Calculations on Ge2N8SiSn3 (R3m) with optPBE-vdW yield a m_e* of 0.16 mₑ.

With hybrid DFT (HSE06), we obtain for C2GeSc6Si (Fm-3m) ((001) biaxial strain, ε = -0.8%) a minimum optical phonon frequency ω_min at the Γ point (imaginary modes negative) of 85.68 1/cm.

Calculations on Pb2CdS2Se (Cm) with DFT-PBEsol yield a bulk modulus B of 40 GPa.

With DFT (r2SCAN), we obtain for SScSe3YZn (P1) (in the unit cell of ZnScInSSe3) a minimum optical phonon frequency ω_min at the Γ point (imaginary modes negative) of 67.47 1/cm, an average high-frequency dielectric constant of 5.625 and a n_avg (long-wavelength limit, mean over directions) of 2.372.

With PET-OMat-S (machine-learned potential), we obtain for Ga2PTi6 (P-62m) a Voigt–Reuss–Hill shear modulus of 67.70 GPa, a polycrystalline Young's modulus (Hill) of 172.7 GPa, a second-order elastic constant C11 of 217.6 GPa, a second-order elastic constant C12 of 78.40 GPa, a second-order elastic constant C13 of 98.24 GPa and a second-order elastic constant C33 of 171.0 GPa.

Calculations on TiMo5Al2C4 (P3m1) with DFT (r2SCAN) yield a density of states N(E) averaged over approximately E_F ± 0.4 eV of 0.632 states/eV per atom.

With DFT (r2SCAN), we obtain for CdHgMg2S3Se (Pm) a theoretical band-gap energy of 1.61 eV.

With PET-OMAD-S (machine-learned potential), we obtain for Lu5O12ScW (P1) a Voigt–Reuss–Hill shear modulus of 54.48 GPa, a polycrystalline Young's modulus (Hill) of 142.1 GPa, a Poisson's ratio (Voigt–Reuss–Hill average) of 0.304, a longitudinal sound speed in the polycrystalline material of 4.640 km/s, a transverse acoustic velocity v_T in polycrystalline form of 2.463 km/s and a Debye temperature (elastic) of 352.1 K.

With PET-MAD-S 1.6 (machine-learned potential), we obtain for Cd3Te4Zn (P-43m) a directionally averaged lattice thermal conductivity κ_L at 300 K of 4.788 W/(m K) and an isotropic average of the lattice thermal conductivity tensor at 300 K in the absence of isotopic disorder of 4.858 W/(m K).

Calculations on Sc2InAuO6 (P-1) with DFT (r2SCAN) (remark: doubtful: two programs disagree under PBEsol) yield a m_e* of 2.23 mₑ.

With SevenNet-l3i5 (machine-learned potential), we obtain for Li2SSe2Si (Cc) a volume per atom of 22.4 Å3/atom.

With SevenNet-l3i5 (machine-learned potential), we obtain for aluminum nitride (F-43m) a volume per atom of 10.7 Å3/atom. Experiment gives AlN (P63mc) a volume of 10.43 Å³/atom (diffraction).